formula; symmetry; case; method; remark; work function [eV]; experimental value
As2CaPd2; I4/mmm; (1 0 0) slab, slab thickness = 4.3 Å; PBEsol; -; 4.2; -
MnNaSb; P4/nmm; (1 0 0) slab, slab thickness = 8.7 Å; PBEsol; not the ground state; 3.4; -
GaLa3; Pm-3m; (1 1 1) slab, slab thickness = 5.7 Å; PBE; -; 3.0; -
Ag2CuIn; P3m1; (11-20) slab, slab thickness = 8.9 Å; r2SCAN; -; 4.2; -
CNb2; -; (10-10)-oriented film, thickness of about 11 Å, with substitution of the outermost Nb by Ta; PBEsol; -; 3.7; -
PdNiGe2; Pmn21; (100) surface, 7.0 Å film; r2SCAN; -; 4.6; -
Ge2NiPd2Ru; P-4m2; (0 0 1) slab, slab thickness = 19.5 Å; r2SCAN; -; 4.7; -
MoSi; P213; (0 0 1) slab, slab thickness = 7.3 Å; PBE; -; 4.2; -
MnCoSi; Pnma; (100) surface, 11.2 Å film; BLYP; -; 3.4; -
CoFeNi; I4mm; (1 0 0) slab, slab thickness = 6.1 Å; PBEsol; -; 4.5; -
CNTi2; P-3m1; (11-20) slab, slab thickness = 9.0 Å; PBE; -; 3.4; -
Br2Fe; -; Cu substitutional on Fe (Cu_Fe) in a sheet, dopant: Cu, 25%; PBEsol; -; 5.4; -
PtSn4; Ccce; (1 1 0) slab, slab thickness = 8.3 Å; PBE; -; 4.1; PtSn4 (orthorhombic PtSn4, Ccce): work function = 4.7 eV (film, (010) face, photoemission secondary electron cut-off)
Hf2Ni2Al; P4/mbm; (100) surface, 3.5 Å film; PBE; -; 3.7; -
B2HfTa; P4/mmm; (1 1 0) slab, slab thickness = 9.3 Å; LDA; -; 5.0; -
O3-CrKS2; -; (11-20) slab, slab thickness = 3.6 Å; LDA; -; 3.2; -
Al2AuCoIn2; R-3m; (11-20) slab, slab thickness = 6.3 Å; r2SCAN; -; 4.4; -
O4TiV; Cmmm; (0 1 0) slab, slab thickness = 6.5 Å; PBEsol; -; 5.2; -
Heusler GeMnRh2; -; (1 1 0) slab, slab thickness = 6.4 Å; r2SCAN; -; 4.6; -
GeSb2SeTe3; -; I substitutional on Se (I_Se) in a sheet, on 1 of 4 sublattice sites; PBEsol; doubtful; 4.8; -
monoclinic CoGe; -; (1 0 0) slab, slab thickness = 11.4 Å; LDA; -; 4.3; -
rock-salt OZn; Fm-3m; (1 1 0) slab, slab thickness = 10.7 Å; PBE; -; 5.1; OZn (P63mc): work function = 4.3 eV (approximate, electron transport layer)
PbSn; Pmma; (1 0 0) slab, slab thickness = 11.9 Å; WC; -; 4.1; -
face-centered cubic Ni; -; (0 0 1) slab, slab thickness = 3.5 Å; PBE; -; 5.0; work function = 5.22 eV ((001) face)